Crystal & Space group & Case & Functional & Remark & Calculated direct band gap [eV] & measured \\
\hline
B1 AgCl & - & - & PW91 & - & 3.180 & smallest direct gap = 5.1 eV (roughly, at an unstated temperature, from the absorption edge) \\
(11-20)-oriented SnGeSeTe surface & R3m & 4.2 Å thin film & HSE06@PBE & - & 1.796 & - \\
LiInS2 & - & (11-20)-oriented film, slab thickness of about 8 Å, indexed in the ordered cell, S atoms nearest the surface replaced with O & HSE06@PBE & - & 3.417 & - \\
(11-20)-oriented ordered Li2S0.5Se0.5 surface & R-3m & 6.2 Å thin film & PBE+D4 & - & 2.908 & - \\
ordered MoS1.5Se0.5 & Pm & nanosheet, layer count 1 & r2SCAN+D3(BJ) & - & 1.736 & - \\
(0 0 1)-oriented ZnSn2O5 surface & Cmcm & 15.4 Å thin film & DFT (PBE) & - & 0.824 & - \\
ordered In0.8Ga0.2As & R3m & - & r2SCAN meta-GGA & doubtful: the gap is so narrow that the bands may be crossed or inverted & 0.051 & In0.8Ga0.2As (alloy, zinc blende, F-43m): band gap = 0.55 eV (film, 77 K, photoluminescence) \\
(0 0 1)-oriented scheelite ZrGeO4 surface & - & 7.9 Å thin film & DFT (PBEsol) & - & 3.948 & - \\
InP & - & (110)-oriented film, ca. 8 Å thick, outermost phosphorus exchanged for nitrogen & HSE06 hybrid DFT & doubtful: the step to a band edge, which was taken from another method's bands, may not hold here & 0.580 & - \\
theta-Al2O3 & C2/m & (100) surface, 17.4 Å film & PBE0@PBE & - & 6.997 & bulk Al2O3 (α (corundum), R-3c): band gap = 9.0 eV (approximate value) \\
ZrTiO4 & P21212 & (010) surface, 10.3 Å film & PBE+D2 & - & 2.939 & bulk ZrTiO4 (alloy, Pbcn): band gap = 3.65 eV (diffuse reflectance at room temperature) \\
(1 0 0)-oriented ordered NaCl0.6Br0.4 surface & C2/m & 4.5 Å thin film & BLYP & - & 4.961 & - \\